Calculated properties

Crystal & Space group & Case & lab value & Theory & Remark & Electron affinity (EA) [eV] \\
\hline
rhombohedral ordered Cd0.2Zn0.8S & R3m & (11-20)-oriented surface, t_film = 3.8 Å & - & DFT-LDA & - & 3.4 \\
WMoS2Se2 & Cm & sheet, 2 layers & - & PBE+D3(BJ) & doubtful & 3.6 \\
monoclinic Pt1 S4 Sn1 & P2/m & 2D sheet, 3 layers thick & - & PBE+D3(BJ) & - & 4.9 \\
orthorhombic O2 Ti1 & Pnma & (001)-oriented surface, t_film = 4.5 Å & O2 Ti1 (rutile, P42/mnm): electron affinity 4 eV (single crystal, derived from Au barrier height, assuming effective mass 9 m0, Au Schottky barrier) & DFT (PBEsol) & - & 4.2 \\
trigonal Cu1 In1 P2 Se6 & P-31c & 2D sheet, 2 layers thick & - & PBE+D3(BJ) & - & 4.8 \\
trigonal As1 In3 P1 Sb1 & P3m1 & (11-20)-oriented surface, t_film = 6.5 Å & - & DFT (PBEsol) & - & 4.6 \\
rhombohedral As1 Ca1 Te3 & R-3 & 2D sheet, thickness 1 layer & - & HSE06@PBE & - & 4.5 \\
Cl3 Cr2 F3 & - & 2D sheet & - & PBE+U & doubtful & 5.4 \\
SnGe & R-3m & (11-20) surface, 4.3 Å film, hydrogen-capped & - & DFT-LDA & - & 3.6 \\
orthorhombic O2 Si1 & Pna21 & (010)-oriented surface, t_film = 14.2 Å & O2 Si1 (phase not stated): electron affinity 0.9 eV & DFT (PBE) & - & 4.3 \\
tetragonal zircon BiVO4 & - & (110)-oriented surface, t_film = 10.5 Å & - & DFT (PBE) & - & 5.1 \\
hexagonal Ga1 Se1 & P-6m2 & 2D sheet, thickness 1 layer & Ga1 Se1 (phase not stated): electron affinity 3.35 eV & PBE+D3(BJ) & - & 3.8 \\
zinc-blende AlSb & - & (110)-oriented surface, t_film = 13.2 Å & electron affinity 3.6 eV ((110) face, photoelectric threshold minus the band gap) & HSE06@PBE & - & 3.9 \\
rock-salt RbBr & Fm-3m & (110) surface, 9.9 Å film & - & DFT (PBE) & - & 1.8 \\
MgSnO2 & P21/m & (010) surface, 5.3 Å film & - & DFT (PBE) & - & 2.9 \\
diamond-cubic Ge & Fd-3m & (111) surface, 16.6 Å film, hydrogen-capped & - & DFT (PBE) & - & 4.2 \\
corundum-type Ga2O3 & - & (0001)-oriented surface, t_film = 13.4 Å & Ga2O3 (C2/m): electron affinity 4 eV & HSE06@PBE & - & 3.7 \\
hexagonal S2 W1 & P63/mmc & 2D sheet, 2 layers thick & S2 W1 (R3m): electron affinity 3.62 eV (film, 1 layer, inverse photoemission with UPS) & DFT-LDA & - & 4.2 \\
Br4 Cr4 O3 S1 & - & 2D sheet & - & rev-vdW-DF2 & doubtful & 5.3 \\
rhombohedral Al1 As1 In1 P1 & R3m & (11-20)-oriented surface, t_film = 6.1 Å & - & RPBE & - & 4.6 \\
orthorhombic Sb2 Se3 & Pnma & 2D sheet, 2 layers thick & Sb2 Se3 (Pnma): electron affinity 4.15 eV & r²SCAN+D3(BJ) & - & 4.2 \\
beta-Si3N4 & P63/m & (0001)-oriented surface, t_film = 5.8 Å & Si3N4 (amorphous): electron affinity 2.1 eV & optB88-vdW & - & 4.0 \\
zinc-blende SiC & - & (110)-oriented surface, d_slab = 10.8 Å, hydrogen termination & - & DFT (PBE) & - & 3.3 \\
monoclinic ordered Sn0.5Ge0.5Te & Cm & (010)-oriented surface, t_film = 4.3 Å & - & HSE03 & - & 3.8 \\